rev-vdW-DF2 gives Sn3Si5C6Ge2 (space group P3m1) ((0001) in-plane biaxial strain of +0.8%) a calculated energy gap of 0.00 eV.
DFT (r2SCAN) predicts that MoIrAu (space group P21/m) has an electronic density of states near the Fermi level (within about 0.2 eV) of 0.594 states/eV per atom, a VRH shear modulus G of 83.46 GPa, an aggregate Young's modulus Y (VRH) of 227.0 GPa, a Poisson's ratio (Voigt–Reuss–Hill average) of 0.360, an isotropic aggregate V_P of 4.686 km s⁻¹ and a shear sound speed (polycrystalline) of 2.193 km s⁻¹.
r²SCAN-L gives Ti3AlN (space group Pm-3m) (+2.4% uniaxial strain along [001]) a calculated energy gap of 0.00 eV.
DFT-PBEsol predicts that Ni8N (space group Fm-3m) (+0.5% uniaxial strain along [001]) has a net spin moment of 0.25 Bohr magnetons per atom.
DFT (LDA) gives chalcopyrite CuGaS2 (space group I-42d) (-2.4% biaxial strain in the (110) plane) a strain-induced change in total energy of 11.10 meV per atom and an average in-plane normal stress (+ tensile, − compressive) of -4.143 GPa.
PET-MAD-S 1.6 (machine-learned potential) predicts that ordered MgS0.5Se0.5 (space group Fmmm) has a mean atomic volume of 19.1 Å3/atom.
hybrid DFT (HSE06) gives Pb2Cd3S3Se2 (space group R3m) a calculated minimum direct band gap of 1.811 eV.
DFT (r2SCAN) predicts that Sn5SSe3Te (space group I4mm) (uniaxially strained by -1% along [001]) (remark: doubtful: the gap is so narrow that the bands may be crossed or inverted) has a calculated minimum direct band gap of 0.199 eV.
DFT (LDA) predicts that Pt5InAl4 (space group P4/mmm) has a mean atomic volume of 14.8 Å3/atom.
DFT (r2SCAN) gives TiMoNi4Ag2 (space group P-4m2) an electronic density of states near the Fermi level (within about 0.2 eV) of 0.692 states/eV per atom, a spin polarisation in the vicinity of the Fermi level of 79.05 % and a highest spin magnetic moment among all atomic sites of 2.011 Bohr magnetons.
hybrid DFT (HSE06) predicts that ditantalum pentoxide (space group C2/m) (+2.4% [001] uniaxial strain, lateral dimensions fixed) has an electron band mass of 0.72 mₑ.
r²SCAN+rVV10 gives Mo3Se2S2Te2 (space group Cm) (remark: doubtful) an electron band mass of 0.66 mₑ.
DFT-PBEsol gives CoFe5 (space group Amm2) (uniaxially strained by +1.6% along [100]) (remark: doubtful) a unit cell dimension a of 3.927 Å, a length of lattice vector b of 2.415 Å, a lattice parameter c of 12.66 Å, a theoretical density of 9.351 g cm⁻³, an average distance from each atom to its closest neighbor of 2.406 Å and a minimum first-shell distance around Co of 2.413 Å.
DFT (LDA) predicts that Hg2CuTi-type Mn2CoGe (under biaxial strain of -2.25% in the (001) plane, other dimensions fixed) has an electronic density of states near the Fermi level (within about 0.2 eV) of 0.829 states/eV per atom, a mean Fermi velocity ⟨v_F⟩ of 1.347 10⁵ m/s, a spin polarisation in the vicinity of the Fermi level of 86.66 %, a highest spin magnetic moment among all atomic sites of 2.347 Bohr magnetons, an E_MCA (positive: easy axis, negative: easy plane) of 0.021 meV per atom and a MAE per unit volume (positive for easy-axis anisotropy) of 0.331 MJ/m³.
PET-OMat-S (machine-learned potential) predicts that UPt4B (space group P6/mmm) ((11-20) in-plane biaxial strain of +1%) has a strain-induced change in total energy of 3.108 meV per atom and an average in-plane normal stress (+ tensile, − compressive) of 3.006 GPa.
HSE12 gives MnNiAl2 (space group P4/mmm) (remark: doubtful) a lowest optical-branch frequency at the BZ center (negative for an imaginary mode) of 147.7 cm⁻¹.
DFT-PBEsol gives Mg2AuGaSe4 (space group I-42m) an enthalpy of formation of -0.75 eV atom⁻¹.
SevenNet-l3i5 (machine-learned potential) gives ZrHf4Co (space group P4/mmm) (uniaxially strained by -2.4% along [001]) a mean atomic volume of 20.0 Å3/atom.
DFT (r2SCAN) gives NaZnBi (space group P4/nmm) an enthalpy of formation of -0.28 eV atom⁻¹.
DFT (r2SCAN) predicts that Cr3Si-type V3Pt (uniaxially strained by -2% along [111]) has a unit cell dimension a of 4.778 Å, a theoretical density of 10.60 g cm⁻³, an average distance from each atom to its closest neighbor of 2.456 Å, a minimum first-shell distance around Pt of 2.657 Å, a longest Pt bond length in the first coordination shell of 2.685 Å and a mean transverse normal strain of 0.678 %. When unstrained V3Pt (A15, Pm-3n) is measured, a = 4.814 Å.
evGW@r²SCAN predicts that ZrS2O6 (space group P-3m1) (with the lattice vectors of ZrSe2O6) has a calculated energy gap of 6.22 eV.
DFT (r2SCAN) predicts that CrAl3 (space group I4/mmm) has an electronic density of states near the Fermi level (within about 0.4 eV) of 0.297 states/eV per atom, a VRH shear modulus G of 90.00 GPa, an aggregate Young's modulus Y (VRH) of 208.2 GPa, a highest spin magnetic moment among all atomic sites of 2.882 Bohr magnetons, a Poisson's ratio (Voigt–Reuss–Hill average) of 0.157 and an isotropic aggregate V_P of 7.676 km s⁻¹.
N12 gives ZnInGaO4 (space group Imma) a calculated minimum direct band gap of 1.960 eV. Experiment gives ZnInGaO4 (R-3m) a band gap of 3.27 eV (powder, optical gap).
DFT (r2SCAN) gives HgZn4SeTe4 (space group Cm) a mean atomic volume of 28.5 Å3/atom.
TASK predicts that C10H34N4Rb2O22P4 (space group P-1) has a calculated energy gap of 5.24 eV.
DFT (r2SCAN) gives Sc3Pd (space group Cmcm) (with the lattice vectors of Sc3Ni) an electronic density of states near the Fermi level (within about 0.2 eV) of 1.324 states/eV per atom.
DFT (r2SCAN) gives TiV2W (space group Immm) ((100) in-plane biaxial strain of -1%) an electronic density of states near the Fermi level (within about 0.2 eV) of 1.282 states/eV per atom, a mean Fermi velocity ⟨v_F⟩ of 3.199 10⁵ m/s, a strain-induced change in total energy of 2.939 meV per atom and an average in-plane normal stress (+ tensile, − compressive) of -3.086 GPa.
DFT-PBEsol gives La2PdPtGe2N2 (space group P-4m2) (-0.8% uniaxial strain along [110]) an electronic density of states near the Fermi level (within about 0.2 eV) of 0.378 states/eV per atom, a strain-induced change in total energy of 0.503 meV per atom and a uniaxial stress σ (positive in tension) of -1.248 GPa.
DFT (r2SCAN) gives CoPt6In (space group P4/mmm) ((001) in-plane biaxial strain of -1%) (remark: not the ground state) a net spin moment of 0.42 Bohr magnetons per atom.
SevenNet-l3i5 (machine-learned potential) predicts that Fe3Pt4Cu (space group P4/mmm) has an enthalpy of formation of -0.22 eV atom⁻¹.
DFT (r2SCAN) gives Fe4Pt3Co (space group C2/m) an electronic density of states near the Fermi level (within about 0.2 eV) of 0.602 states/eV per atom, a spin polarisation in the vicinity of the Fermi level of -64.66 % and a highest spin magnetic moment among all atomic sites of 3.307 Bohr magnetons.
DFT-PBEsol gives BaCuZn3 (space group Pm-3m) a calculated energy gap of 0.00 eV.